First-principles data

fluorite-type SnO2 (Fm-3m, No. 225) by r2SCAN → cell volume per atom 10.8 Å³ per atom; vs experimental value: SnO2 (P42/mnm): volume = 11.92 Å³/atom (diffraction)
PbCd5Se6 (C2/m, No. 12) by PBEsol → cell volume per atom 23.2 Å³ per atom
ordered Ge0.125Si0.875 (I-42m, No. 121), +2% biaxial strain in the (001) plane by PBEsol → cell volume per atom 20.8 Å³ per atom
D022 NbAl3, -1% uniaxial strain along [100] by HSE06 → cell volume per atom 15.6 Å³ per atom